Calculated properties

ordered WSe1.5Te0.5 (P3m1), +1% biaxial strain in the (0001) plane; rev-vdW-DF2; atomic volume 22.1 A^3/atom
CaBi2Pb (P4/mmm), +0.5% uniaxial strain along [100]; r2SCAN; atomic volume 30.7 A^3/atom
Ta2CN (P3m1), -3% biaxial strain in the (0001) plane; MACE-MPA-0 (machine-learned potential); atomic volume 12.7 A^3/atom
La2TiFeS6 (Fm-3m); PBEsol; atomic volume 18.7 A^3/atom
α-cristobalite germanium dioxide; PBEsol; atomic volume 14.9 A^3/atom; vs lab value: GeO2 (P42/mnm): volume = 9.23 Å³/atom (diffraction)
TaCr5N6 (P-6m2), at 3 GPa; PET-OMAD-S (machine-learned potential); atomic volume 8.3 A^3/atom
ordered TiSi0.5Ge1.5 (P3m1); PBE; atomic volume 20.4 A^3/atom
MoSiC2 (P-4m2), +2% biaxial strain in the (001) plane; PBE; atomic volume 12.1 A^3/atom
Mg2Cu (Fddd), -2% uniaxial strain along [010]; r2SCAN; atomic volume 17.5 A^3/atom; vs lab value: unstrained Mg2Cu (Fddd): volume = 18.22 Å³/atom (diffraction)
Al3PAs2 (Imm2); r²SCAN+D3(BJ); atomic volume 21.8 A^3/atom
CoAuGa2Al2 (R-3m); r2SCAN; atomic volume 16.6 A^3/atom
β-copper(I) tetraiodomercurate(II), -1.2% uniaxial strain along [110]; PBE; atomic volume 34.8 A^3/atom; vs lab value: unstrained Cu2HgI4 (I-42m): volume = 32.45 Å³/atom (diffraction)